{"formula": "CuCl2", "sg": "P4/mmm", "xc": "GFN1-xTB (tight binding)", "volume [Å³/atom]": 23.5, "lab value": "CuCl2 (C2/m): volume = 21.92 Å³/atom (diffraction)"}
{"formula": "SrAuNiSn2", "sg": "P4/nmm", "xc": "DFT-PBE", "volume [Å³/atom]": 23.0}
{"formula": "PbZnTe₂", "sg": "R-3m", "xc": "DFT (LDA)", "volume [Å³/atom]": 26.8}
{"formula": "ZrNb₃Al₂C₂", "sg": "P3m1", "case": "under 6 GPa", "xc": "MACE-MPA-0 (machine-learned potential)", "volume [Å³/atom]": 14.8}
{"formula": "ferric oxide (Fe₂O₃)", "sg": "R-3c", "case": "+1.5% (10-10) biaxial strain", "xc": "MACE-MPA-0 (machine-learned potential)", "volume [Å³/atom]": 11.1, "lab value": "unstrained Fe2O3 (C2/c): volume = 10.07 Å³/atom (293 K, diffraction)"}
{"formula": "NaSnP", "sg": "P4/nmm", "xc": "DFT-PBEsol", "volume [Å³/atom]": 26.3}
{"formula": "CdGeSb2Te5", "sg": "P3m1", "case": "+1% biaxial strain in the (0001) plane", "xc": "rev-vdW-DF2", "volume [Å³/atom]": 30.6}
{"formula": "Bi₄AsO₄I", "sg": "C2/m", "case": "+1.5% uniaxial deformation along [001]", "xc": "DFT-r2SCAN", "volume [Å³/atom]": 20.5}
{"formula": "Ru₃Pt", "sg": "Imm2", "xc": "DFT-PBEsol", "volume [Å³/atom]": 13.7}
{"formula": "Nb₂MoRu₉", "sg": "P4/mmm", "case": "under 2 GPa", "xc": "DFT-PBEsol", "volume [Å³/atom]": 14.2}
{"formula": "Gd3WO6Br3", "sg": "P63/m", "xc": "PBE+U", "volume [Å³/atom]": 16.6}
{"formula": "MnVAsBi", "sg": "P3m1", "xc": "DFT-PBEsol", "volume [Å³/atom]": 18.0}